Calculated properties

BEEF-vdW run on Ga2AuRhSr (P4/nmm) finished: density of states within about 0.4 eV of the Fermi level = 0.402 states/eV per atom
DFT-r2SCAN run on InBaP (P4/nmm) finished: lattice constant a = 4.595 Å, lattice constant c = 9.491 Å, density = 4.692 g/cm³, mean distance to the nearest neighbour = 2.724 Å, shortest distance between two atoms = 2.460 Å
DFT-r2SCAN run on PdCsF6 (R-3m), Cu_Pd, on 1 of 8 sublattice sites finished: density of states within about 0.4 eV of the Fermi level = 0.575 states/eV per atom, spin polarisation near the Fermi level = -55.06 %, net spin moment of the cell = 7 μB, largest spin moment on one atom = 0.416 μB
DFT-HSE06 run on Cs2ZrI3Cl3 (Fmm2) finished: calculated widest gap near the Fermi level = 2.957 eV, calculated gap between filled and empty levels = 2.957 eV
DFT-r2SCAN run on SnTiS3Se, V_S^{×} (site 4 of 6) in a sheet, 36-atom simulation cell (remark: doubtful) finished: electron affinity = 5.40 eV
DFT-r2SCAN run on ordered InTe0.5S0.5, V_In^{×} (next to 1 In and 3 Te) in a sheet, 36-atom simulation cell finished: height between the outermost atoms = 5.655 Å, mean outward shift of the defect site's first shell of neighbours = -0.834 Å, largest shift of a host atom = 0.993 Å
PBEsol+D3(BJ) run on PbMg2SiP4 (I-4) finished: energy of mixing from MgSiP2 and MgPbP2 in the I-42d structure = 2.551 meV/atom
DFT-r2SCAN run on IrTaSi(001) (Pnma), film thickness 3.6 Å finished: surface energy = 2.78 J/m²
SOGGA11 run on In4AgZr5 (P4/mmm), Hg_In (site 1 of 2), on 1 of 16 sublattice sites (remark: doubtful: it includes the strain energy of another functional's geometry) finished: substitution energy = 0.01 eV
optPBE-vdW run on TaAs (I4_1md), Ag_Ta, on 1 of 18 sublattice sites finished: substitution energy = 3.06 eV
DFT-HSE06 run on Cu2RhSe4 (P2/m), neutral N interstitial, 28-atom cell finished: density of states within about 0.4 eV of the Fermi level = 0.281 states/eV per atom
PBE0 run on α-SrSiO3 (C2/c), Se_Si (site 2 of 2), on 1 of 6 sublattice sites finished: calculated widest gap near the Fermi level = 4.750 eV, calculated gap between filled and empty levels = 4.750 eV
DFT-PBEsol run on NiZrSi (I4/mmm) finished: formation energy = -0.91 eV per atom
DFT-PBEsol run on Co11Cu3 (P-6m2) finished: lattice constant a = 2.460 Å, lattice constant c = 28.23 Å
r²SCAN+rVV10 run on CrMn2Al (P4/mmm), Ga substituting for Al, 25% Ga (remark: doubtful) finished: density of states within about 0.4 eV of the Fermi level = 0.655 states/eV per atom, spin polarisation near the Fermi level = -35.52 %, net spin moment of the cell = 16.55 μB, largest spin moment on one atom = 3.676 μB
TM run on Hf2NbAl (Cmcm), (010) surface, 9.9 Å film finished: density of states within about 0.2 eV of the Fermi level = 1.199 states/eV per atom
DFT-PBEsol run on Ti10Ge7 (P-31m) finished: density of states within about 0.4 eV of the Fermi level = 0.735 states/eV per atom
DFT-PBEsol run on CuIn5Se8 (C2), neutral In vacancy (site 2 of 4), 28-atom cell finished: calculated widest gap near the Fermi level = 0.243 eV, calculated gap between filled and empty levels = 0.000 eV; vs measured: undoped CuIn5Se8 (phase not stated): band gap 1.32 eV (ordered vacancy compound)
HSE06+D3(BJ) run on CrTe2I (C2/m), sheet, 2 layers finished: calculated band gap = 1.16 eV
r²SCAN+SOC run on RhIrW(010) (P2_1/m), film thickness 10.8 Å (remark: doubtful: it includes the strain energy of another functional's geometry) finished: surface energy = 2.75 J/m²
HSE06+D3(BJ) run on Nb2PtSe6 (C2/m), free-standing 2D crystal, 2 layers thick finished: calculated band gap = 0.00 eV
r²SCAN+SOC run on PtK4P2 (R-3m), V_P^{×}, 28-atom simulation cell finished: density of states within about 0.4 eV of the Fermi level = 0.627 states/eV per atom
DFT-PBEsol run on Nb6Ta(100) (I4/mmm), film thickness 4.9 Å finished: density of states within about 0.2 eV of the Fermi level = 0.890 states/eV per atom
DFT-HSE06 run on AlPd7 (Fm-3m) finished: density of states within about 0.4 eV of the Fermi level = 0.782 states/eV per atom
PET-MAD-S 1.6 (machine-learned potential) run on CuSc5Se2S6 (R3m) finished: formation energy = -1.93 eV per atom
DFT-HSE06 run on PbSnSTe (P-1) finished: calculated gap between filled and empty levels = 0.176 eV
DFT-r2SCAN run on Ag2CaBa2S4(010) (C2/m), film thickness 6.1 Å finished: calculated smallest direct gap = 0.208 eV
DFT-PBEsol run on Bi3Pd2Sr2 (C2/m) finished: elastic Debye temperature = 159.6 K
DFT-HSE06 run on Rb2KRhF6 (Fm-3m), (110) surface, 12.6 Å film finished: surface energy = 0.33 J/m²
DFT (LDA) run on MoOICl3 (P1) (remark: doubtful) finished: hole mass (harmonic mean over directions) = 0.596 m_e
DFT-HSE06 run on HfO2(100) (Pmn2_1), film thickness 5.1 Å finished: calculated band gap = 4.12 eV; vs measured: bulk HfO2 (P21/c): band gap 5.9 eV
DFT-PBEsol run on PtSiS (Pca21) finished: bulk modulus = 166 GPa